Computed values

Zn2BiBr in R-3m was studied in GGA-PBE, where its lowest optical phonon at the zone centre (negative if imaginary) equals 29.20 cm⁻¹.
FeNi2Pt in Pmmm was studied in PET-OMat-S (machine-learned potential), where its volume equals 12.4 Å³/atom.
Within GGA-PBEsol, NbWAl2N4 in P3m1 is found to have a formation energy of -0.85 eV/atom.
Within GGA-PBE, ScCu2GaO4 in P-3m1 is found to have an elastic constant C33 of 397.6 GPa, an elastic constant C44 of 25.35 GPa, a Poisson's ratio (Hill average) of 0.341, a longitudinal speed of sound in a polycrystal of 6.300 km/s, a transverse speed of sound in a polycrystal of 3.098 km/s and an elastic Debye temperature of 449.6 K.
Ta3Re7 in P3m1 was studied in MACE-MPA-0 (machine-learned potential), where its lowest optical phonon at the zone centre (negative if imaginary) equals -64.77 cm⁻¹.
Within Tersoff (force field), Ge9Si7 in P3m1 ((10-10) in-plane biaxial strain of +1%) is found to have an energy relative to the unstrained cell of 2.379 meV/atom and a mean in-plane stress, positive in tension of 1.765 GPa.
Within rev-vdW-DF2, Sn2SSe2Te in P3m1 is found to have a density of 5.762 g/cm³, a mean distance to the nearest neighbour of 2.788 Å, a lattice constant a of 3.862 Å, a lattice constant c of 12.38 Å and a mean distance from the Sn site to its 6 nearest neighbours of 2.951 Å.
Experiment gives unstrained VFe (Pm-3m) an ordered moment of 0.91 μB (for Fe, ordered alloy, average Fe moment). Within GGA-PBEsol, VFe in Pm-3m (-0.5% biaxial strain in the (001) plane) is found to have a density of states within about 0.2 eV of the Fermi level of 1.337 states/eV per atom, a mean Fermi velocity of 2.802 10⁵ m/s, a spin polarisation near the Fermi level of 62.22 %, a largest spin moment on one atom of 0.912 μB, an energy relative to the unstrained cell of 0.339 meV/atom and a mean in-plane stress, positive in tension of -0.959 GPa.
Within PBE+U, Eu2Pt7In16 in Cmmm is found to have a lattice constant a of 12.32 Å, a lattice constant b of 20.50 Å and a lattice constant c of 4.547 Å.
Within GGA-PBEsol, FeRu in P4/mmm (remark: doubtful) is found to have a density of states within about 0.2 eV of the Fermi level of 1.347 states/eV per atom and a mean Fermi velocity of 4.439 10⁵ m/s.
Within PET-OMAD-S (machine-learned potential), Mg3ZnO4 in P3m1 ((11-20) in-plane biaxial strain of -3%) is found to have a volume of 11.6 Å³/atom.
GaAl2P2Sb in P3m1 was studied in r²SCAN (remark: without LO-TO splitting), where its highest zone-center phonon frequency equals 444 cm-1.
Within GGA-PBE, YAgAs2 in P4/nmm is found to have a density of 6.958 g/cm³, a mean distance to the nearest neighbour of 2.842 Å, a lattice constant a of 3.995 Å, a lattice constant c of 10.37 Å and a mean distance from the Ag site to its 8 nearest neighbours of 2.808 Å.
MnPtAs in F-43m was studied in PET-OMat-S (machine-learned potential), where its volume equals 18.1 Å³/atom.
fluorite-type cobalt disilicide was studied in MS2, where its density of states within about 0.2 eV of the Fermi level equals 0.331 states/eV per atom and its mean Fermi velocity equals 7.680 10⁵ m/s.
In the lab, unstrained Ba2SrIrO6 (R-3m) shows a volume of 15.63 Å³/atom (298 K, diffraction). Within PET-OMat-S (machine-learned potential), Ba2SrIrO6 in Fm-3m (under uniaxial strain of -2% in the [001] direction) (remark: not the ground state) is found to have a volume of 16.0 Å³/atom.
Within WC, Tl3AsS3 in R3m is found to have a mean electron effective mass of 0.31 m_e.
B2NP in R3m ((0001) in-plane biaxial strain of +1.5%) was studied in optB88-vdW, where its lowest optical phonon at the zone centre (negative if imaginary) equals 305.7 cm⁻¹.
Within rev-vdW-DF2, MoWS4 in P-6m2 ((0001) in-plane biaxial strain of +1.6%) is found to have a lattice constant a of 3.219 Å, a lattice constant c of 12.28 Å, a density of 6.147 g/cm³, a mean distance to the nearest neighbour of 2.424 Å, a shortest distance from W to its first shell of neighbours of 2.427 Å and a longest distance from W to its first shell of neighbours of 2.427 Å.
Within r²SCAN, HfNb2N3 in P4/mmm (at p = 1.5 GPa) is found to have a lattice constant a of 3.134 Å, a lattice constant c of 13.38 Å, a density of 10.27 g/cm³, a mean distance to the nearest neighbour of 2.194 Å, a shortest distance from Hf to its first shell of neighbours of 2.202 Å and a longest distance from Hf to its first shell of neighbours of 2.237 Å.
As measured, CaTe (Fm-3m) has an optical gap of 4.1 eV. rock-salt calcium monotelluride was studied in GW (G₀W₀@PBE), where its computed band gap equals 2.97 eV.
Within AM05, Hf2TiSiO8 in Cmm2 ((100) in-plane biaxial strain of +2%) is found to have a computed band gap of 2.07 eV.
BaEu2Au2 in R-3 was studied in PBE+U, where its volume equals 34.4 Å³/atom.
Within Tersoff (force field), silicon(IV) oxide (SiO2) in Pna21 (under uniaxial strain of +3.6% in the [001] direction) is found to have an energy relative to the unstrained cell of 6.064 meV/atom and a uniaxial stress, positive in tension of 3.555 GPa.